DFT results

WTi2ReS8 [P-6m2], +1.6% biaxial strain in the (0001) plane / r2SCAN / largest on-site spin moment: 0.562 μ_B
TaNbCN [Pmm2], +2.4% biaxial strain in the (010) plane / PBE / electronic density of states near the Fermi level (within about 0.2 eV): 0.583 states/eV per atom / mean Fermi speed: 3.444 10⁵ m/s / strain energy: 26.10 meV atom⁻¹ / avg. in-plane stress (+ = tension): 14.79 GPa
InTe, sheet / PBE / mean 2D Young's modulus: 39.90 N/m
SiGe [P63/mmc] / SCAN / electronic density of states near the Fermi level (within about 0.2 eV): 0.343 states/eV per atom / energy difference ΔE with respect to the Imm2 phase: 422.3 meV atom⁻¹
CrGaO₃ [R32] / PBEsol (remark: doubtful) / CBM effective mass: 3.40 m_0
CaZn₃O₄ [Amm2] / PBE0@PBE / calculated band gap: 3.65 eV
Cd₂MgS₃ [P3m1] / GLLB-SC / CBM effective mass: 0.22 m_0
AgCu₂Ga [P4/mmm], +3% biaxial strain in the (001) plane, other dimensions held / PBEsol / electronic density of states near the Fermi level (within about 0.2 eV): 0.291 states/eV per atom / mean Fermi speed: 10.29 10⁵ m/s / avg. in-plane stress (+ = tension): 6.681 GPa
ordered Ga₀.₅Al₀.₅P [Ima2] / PBE / mean atomic volume: 20.9 A^3/atom
Ca₂HgB₂O₆ [R3̄m] / mBJ (remark: doubtful) / directionally averaged hole effective mass (harmonic mean): 1.484 m_0
MoVS₄ [P6̄m2] / vdW-DF-cx / magnetic moment: 0.12 μ_B/atom
cubic BaF₂ [Fm3̄m] / r2SCAN / mean atomic volume: 19.9 A^3/atom; vs experiment: volume 19.86 Å³/atom (diffraction)
Zn₃As₂ [Ia3̄] / PBE / mean atomic volume: 21.2 A^3/atom; vs experiment: Zn3As2 (Pn-3m): volume 19.61 Å³/atom (diffraction)
ordered ZnTe₀.₂₅Se₀.₇₅ [P4̄3m], at 8 GPa / PBE / CBM effective mass: 0.12 m_0
RuPdGe [P4/nmm] / LDA (remark: doubtful) / largest on-site spin moment: 0.000 μ_B
ordered Mg₀.₅Cd₀.₅Te [P3m1] / PBEsol / elastic stiffness constant C33: 63.63 GPa / elastic stiffness constant C44: 10.03 GPa
3R-TaS₂, started as R3m (form 1) / LDA (remark: doubtful: it includes the strain energy of another functional's geometry) / formation energy: -1.23 eV atom⁻¹; vs experiment: TaS2 (phase not stated): formation enthalpy -354 kJ/mol (298.15 K)
Ru2Ir2Cu3Al7 [P4mm], +1.2% biaxial strain in the (100) plane / PBE / lattice constant c: 21.00 Å / density ρ: 8.362 g/cm3 / mean distance to the closest neighbouring atom: 2.584 Å / minimum first-shell distance around Ir: 2.575 Å / longest Ir–X distance (X = first-shell neighbor): 3.055 Å / relative change in the (100) interplanar spacing: -0.968 %
MgGeP₂ [Pna2₁] / r2SCAN / directionally averaged hole effective mass (harmonic mean): 0.381 m_0
LuTaO4 [Cmmm], on the lattice of ScTaO4 / PBEsol / minimum optical phonon frequency ω_min at the Γ point (imaginary modes negative): -61.25 cm⁻¹ / direction-averaged optical dielectric constant: 4.897; vs experiment: unstrained LuTaO4 (M'-type fergusonite, P2/a, P2/c): electronic permittivity 4.18 (ceramic, 300 K, infrared reflectivity fit)
SnPb₇S₂Se₆ [Pm] / rSCAN / calculated band gap: 0.43 eV
TaVO₅ [I4mm], at 8 GPa / PBEsol / (V − V0)/V0: -5.110 %
ordered Ge₀.₂₅Si₀.₇₅ [Pmm2], at 4 GPa / r2SCAN / mean atomic volume: 19.9 A^3/atom
ordered Sn₀.₂₅Si₀.₂₅Ge₀.₅ [P3m1], -1.5% biaxial strain in the (0001) plane / PBEsol / strain energy: 5.316 meV atom⁻¹ / avg. in-plane stress (+ = tension): -2.006 GPa
ordered AlP₀.₈₇₅As₀.₁₂₅ [R3] / r2SCAN+D3(BJ) / calculated min. direct gap: 1.344 eV
C40 CrSi₂ / GW (G0W0 from PBE) / calculated min. direct gap: 0.723 eV; vs experiment: smallest direct gap 0.67 eV (optical absorption)
TaWSe₂Te₂ [P3m1], +1% biaxial strain in the (0001) plane / rev-vdW-DF2 / relative change in the (0001) interplanar spacing: -0.394 %
CoInCu [P3m1] / PBEsol / formation energy: 0.41 eV atom⁻¹
ordered TiSi₀.₇₅Ge₀.₂₅ [Fmmm], -1.2% uniaxial strain along [001] / r2SCAN / longest Ge–X distance (X = first-shell neighbor): 2.851 Å / average transverse strain: 0.349 %
Pb2ZrTiO6 [Pmm2] / MACE-MPA-0 (machine-learned potential) / mean atomic volume: 14.7 A^3/atom
ZrTa2Si2Ge [Cmmm], at 15 GPa / PBE / lattice parameter a: 3.605 Å / b lattice parameter: 4.570 Å / lattice constant c: 11.33 Å / density ρ: 10.36 g/cm3 / mean distance to the closest neighbouring atom: 2.581 Å
rutile CrO₂, started as Pnnm / PBEsol / density ρ: 4.994 g/cm3 / mean distance to the closest neighbouring atom: 1.886 Å / lattice parameter a: 4.397 Å / lattice constant c: 2.889 Å / shortest interatomic distance involving Cr: 1.886 Å; vs experiment: density 4.89 g/cm³ (rutile, X-ray density), a = 4.419, c = 2.912 Å (quoted from Porta et al.)